DFT results

1. L12 AuCu3 [Pm-3m, cubic], biaxially strained by +0.8% in the (001) plane: EAM (force field) mean atomic volume 13 Å^3/atom; vs experiment: unstrained AuCu3 (Pm-3m): volume 13.08 Å³/atom (diffraction)
2. TiNb [Cmmm, orthorhombic]: PET-OMat-S (machine-learned potential) mean atomic volume 18 Å^3/atom
3. ZnSnAs2 [P3m1, trigonal]: PBE mean atomic volume 26 Å^3/atom; vs experiment: ZnSnAs2 (I-42d): volume 25.04 Å³/atom (diffraction)
4. Hf5MoC4 [P-3m1, trigonal]: PBEsol mean atomic volume 14 Å^3/atom
5. anatase TiO2 [I4_1/amd, tetragonal], biaxially strained by +2% in the (001) plane: PET-MAD-S 1.6 (machine-learned potential) mean atomic volume 11 Å^3/atom; vs experiment: unstrained TiO2 (I41/amd): volume 12.01 Å³/atom (diffraction)
6. Pb2SeTe [Pm], -3% biaxial strain in the (010) plane: PBE mean atomic volume 32 Å^3/atom
7. Ca3CTe [Pm-3m, cubic], -0.75% uniaxial strain parallel to [001]: RPBE mean atomic volume 26 Å^3/atom
8. Cs2Cd2Br3F3 [R-3m]: SevenNet-0 (machine-learned potential) mean atomic volume 27 Å^3/atom
9. Fe2CoPt [Pmmm, orthorhombic]: MACE-MPA-0 (machine-learned potential) mean atomic volume 13 Å^3/atom
10. Ho2NiIn3 [P6_3/mmc, hexagonal]: PBE mean atomic volume 22 Å^3/atom
11. tetragonal perovskite BaTiO3, biaxially strained by -0.75% in the (001) plane: PET-OMAD-S (machine-learned potential) mean atomic volume 13 Å^3/atom; vs experiment: unstrained BaTiO3 (P4mm): volume 12.81 Å³/atom (298 K, diffraction)
12. BaCaZr2O6 [Pmm2, orthorhombic]: LDA mean atomic volume 14 Å^3/atom
13. B2 RuGa [Pm-3m]: RPBE mean atomic volume 14 Å^3/atom; vs experiment: volume 13.64 Å³/atom (diffraction)
14. LiInTe2 [P3m1, trigonal], biaxially strained by +2.25% in the (0001) plane: PET-MAD-S 1.6 (machine-learned potential) mean atomic volume 34 Å^3/atom
15. HfMoSe2Te2 [P2/m, monoclinic]: rev-vdW-DF2 mean atomic volume 24 Å^3/atom
16. IrCu7 [P4/mmm, tetragonal]: PBEsol mean atomic volume 12 Å^3/atom
17. ScCu3Se3 [R-3, rhombohedral], biaxially strained by +1.5% in the (0001) plane: PET-OMAD-S (machine-learned potential) mean atomic volume 18 Å^3/atom
18. Ta3Te2 [Aem2, orthorhombic]: MACE-MPA-0 (machine-learned potential) mean atomic volume 27 Å^3/atom
19. B2 AuTi [Pm-3m, cubic]: MS2 mean atomic volume 17 Å^3/atom; vs experiment: volume 17.23 Å³/atom (diffraction)
20. HfZrN2 [P-3m1, trigonal], +0.75% uniaxial strain parallel to [11-20]: LDA mean atomic volume 11 Å^3/atom
21. Ni [Im-3m, cubic]: SevenNet-0 (machine-learned potential) mean atomic volume 11 Å^3/atom; vs experiment: Ni (Fm-3m): volume 10.94 Å³/atom (293 K, diffraction)
22. ZrV4Ni5Sn5 [R3m]: PBE mean atomic volume 17 Å^3/atom
23. SrAl4 [I4/mmm, tetragonal], biaxially strained by +0.8% in the (100) plane: PET-MAD-S 1.6 (machine-learned potential) mean atomic volume 22 Å^3/atom
24. Mo3Co3Ge2Si [P-6, hexagonal]: PBEsol mean atomic volume 13 Å^3/atom